Simulation summary

β-Ge3N4 in P63/m
functional: vdW-DF3-opt2
cell length a: 8.085 Å
lattice parameter c: 3.097 Å
experiment: a = 8.038, c = 3.074 Å (powder)

EuCdGeS4 in Ama2, no. 40
functional: rVV10
cell volume per atom: 24.1 Å³ per atom

β-CoAl
functional: PBE0
cell volume per atom: 11.9 Å³ per atom

chalcopyrite CdSnP2 in I-42d, no. 122
functional: PBE+D3
remark: of the electrons alone, at long wavelengths
index of refraction (n): 3.56
Δn: 0.0769
experiment: refractive index 3.1 (chalcopyrite, at 1600 nm)